Simulation summary

With r2SCAN+D3(BJ), we obtain for InSb3S2Te4 (Pm) (+2% biaxial strain in the (001) plane) a volume per atom of 30.4 Å3/atom. Calculations on LaGa2 (P6/mmm) with MACE-MPA-0 (machine-learned potential) yield a volume per atom of 24.2 Å3/atom. In experiments on LaGa2 (P6/mmm), the volume is 23.72 Å³/atom (293 K, diffraction). Calculations on trigonal Ta₂Sn₃Te₁₀ (P-3m1, No. 164) with r2SCAN+D3(BJ) yield a volume per atom of 30.5 Å3/atom. With PBEsol, we obtain for orthorhombic Mg₅TeSe₄ (Immm, No. 71) (-1% (100) biaxial strain) a volume per atom of 21.0 Å3/atom. With r2SCAN, we obtain for Ni2In-type MnFeGe (uniaxially strained by +1% along [1-100]) a volume per atom of 13.1 Å3/atom. Calculations on Na2SiS3 (C2/m) with SG4 yield a volume per atom of 22.3 Å3/atom. Calculations on tetragonal Co₂B (I4/mcm, No. 140) (+1.2% (001) biaxial strain) with PET-OMat-S (machine-learned potential) yield a volume per atom of 8.8 Å3/atom. As measured, unstrained Co2B (I4/mcm) has a volume of 8.85 Å³/atom (diffraction). Calculations on trigonal ZrTaI₆ (P-31m, No. 162) with rev-vdW-DF2 (remark: doubtful: the cells may be in different spin or electronic states, so their differences needn't come from the stated change) yield a volume per atom of 35.3 Å3/atom. Calculations on CaSrTi2O6 (P4/mmm) with PBEsol yield a volume per atom of 11.6 Å3/atom. With CHGNet 0.3.0+D3(BJ) (machine-learned potential), we obtain for beta-GaS (P6₃/mmc, No. 194) (uniaxially strained by -0.75% along [11-20]) a volume per atom of 20.6 Å3/atom. Experimentally, unstrained GaS (P63/mmc) has a volume of 21.57 Å³/atom (diffraction). With r2SCAN, we obtain for monoclinic Cd₂As₃I (C2/c, No. 15) (-1% (010) biaxial strain) a volume per atom of 26.9 Å3/atom. Experiment gives unstrained Cd2As3I (C2/c) a volume of 26.35 Å³/atom (diffraction). Calculations on BeGeN2 (I-42d) with r2SCAN yield a volume per atom of 9.2 Å3/atom. With PBEsol, we obtain for monoclinic Ni₃AgSb₂Bi (Cm, No. 8) a volume per atom of 17.7 Å3/atom. With optPBE-vdW, we obtain for HfW2Si2C5 (R3m) a volume per atom of 12.7 Å3/atom. With SevenNet-l3i5 (machine-learned potential), we obtain for rhombohedral CuGePSe (R3m, No. 160) a volume per atom of 21.0 Å3/atom. With PET-OMat-S (machine-learned potential), we obtain for tetragonal Hg₂MgSTe₂ (I-4m2, No. 119) (+1% (110) biaxial strain) a volume per atom of 32.8 Å3/atom. With rev-vdW-DF2, we obtain for C3H12GaN (R3m) a volume per atom of 9.4 Å3/atom. When C3H12GaN (R3m) is measured, the volume is 9.78 Å³/atom (150 K, diffraction). Calculations on monoclinic TiNbSe₂Te₂ (C2/m, No. 12) with r2SCAN+D3(BJ) yield a volume per atom of 24.8 Å3/atom. Calculations on monoclinic VCuTe₂ (P2₁/m, No. 11) (parallel magnetic moments) with r2SCAN yield a volume per atom of 23.0 Å3/atom. Calculations on Fe3IrN (Pm-3m) with r2SCAN (remark: doubtful) yield a volume per atom of 11.3 Å3/atom. Calculations on SrIr2P2 (I4/mmm) (-3% uniaxial strain along [110]) with HSE06 yield a volume per atom of 18.2 Å3/atom. Calculations on trigonal Hf₄TiSe₅Te₅ (P3m1, No. 156) (uniaxially strained by +1.5% along [1-100]) with r2SCAN+rVV10 yield a volume per atom of 27.6 Å3/atom. With PBEsol, we obtain for monoclinic YAsO₄ (P2₁/c, No. 14) a volume per atom of 11.0 Å3/atom. In the lab, YAsO4 (I41/amd) shows a volume of 12.40 Å³/atom (diffraction). With PBEsol, we obtain for tetragonal Mn₂Fe₃Co₅ (P4/mmm, No. 123) a volume per atom of 10.2 Å3/atom. With r2SCAN, we obtain for Cd2TeSO8 (P-4m2) a volume per atom of 27.2 Å3/atom. Calculations on triclinic VCrB₂ (P-1, No. 2) with PBEsol yield a volume per atom of 8.5 Å3/atom. Calculations on trigonal HfNbCSi (P-3m1, No. 164) with r2SCAN yield a volume per atom of 14.7 Å3/atom. With PET-OMat-S (machine-learned potential), we obtain for orthorhombic YAu₄Ga (Cmmm, No. 65) a volume per atom of 20.1 Å3/atom. With PBEsol, we obtain for tetragonal Fe₃Pt₂ (I4/mmm, No. 139) a volume per atom of 12.8 Å3/atom. Calculations on tetragonal Hg₂PoTe (P4/mmm, No. 123) with r2SCAN yield a volume per atom of 29.4 Å3/atom. With r2SCAN+D3(BJ), we obtain for orthorhombic ZnGaSnSb₃ (Imm2, No. 44) a volume per atom of 30.2 Å3/atom. Calculations on monoclinic Ru₄NiAl₅ (C2/m, No. 12) with PET-MAD-S 1.6 (machine-learned potential) yield a volume per atom of 13.0 Å3/atom.